Calculated properties

r2SCAN+SOC gives the (001) face of ZrS$_2$ (zirconium disulphide) (Fd$\bar{3}$m, #227) (t$_{film}$ = 10.3 Å) a valence band maximum below the vacuum level of 6.12 eV. Measurements on ZrS2 (P-3m1) find an ionisation energy of 6.9 eV (single crystal, (001) face, photoemission threshold).

DFT (PBEsol) gives Al incorporated on the Ga sublattice (Al$_{\mathrm{Ga}}$) in orthorhombic gallium sesquiselenide (substitution level 1/18) a ΔE$_{sub}$ of -0.60 eV.

vdW-DF predicts that a neutral C interstitial in ScMo2Al4 (I4/mmm) (28-atom cell) has a density of states within about 0.4 eV of the Fermi energy of 0.464 states/eV per atom.

r2SCAN+SOC gives CaPd$_2$GeSi (I4mm, #107) a density of states within about 0.4 eV of the Fermi energy of 0.491 states/eV per atom.

r2SCAN-L gives Bi incorporated on the Ca sublattice (Bi$_{\mathrm{Ca}}$) (site 1 of 3) in breyite (monocalcium silicate) (substitution level 1/6) a total spin magnetic moment of the cell of 1 μ_B and a maximum site-projected spin moment of 0.461 μ_B.

PET-OMAD-S (machine-learned potential) gives the (001) face of ZrTa$_2$C$_3$ (I4/mmm, #139) (t$_{film}$ = 13.5 Å) a γ$_{surf}$ of 1.82 J/m2.

PET-OMat-S (machine-learned potential) gives ordered Cs$_{0.5}$Rb$_{0.5}$HBr$_2$ (I422, #97) a B$_0$ of 9 GPa.

DFT (PBEsol) predicts that the (110) face of NbMoCr$_2$C$_2$ (P4mm, #99) (t$_{film}$ = 6.5 Å) has a computed band gap of 0.00 eV.

DFT-LDA gives a neutral Mg-on-Zn antisite (site 5 of 5) in MgZn7SSe7 (Cm) (32-atom cell, from the pure elements) (remark: doubtful: it includes the strain energy of another functional's geometry) a formation energy of -0.97 eV.

DFT (PBEsol) predicts that Ta$_5$W$_3$ (Im$\bar{3}$m, #229) has a B$_0$ of 246 GPa.

DFT (r2SCAN) predicts that Ir2CoPt (R3m) has a volume of 13.8 Å³ per atom.

DFT (PBEsol) predicts that the (010) face of Ti$_4$Mo (P2$_1$/m, #11) (t$_{film}$ = 6.5 Å) has a vacuum work function of 4.46 eV.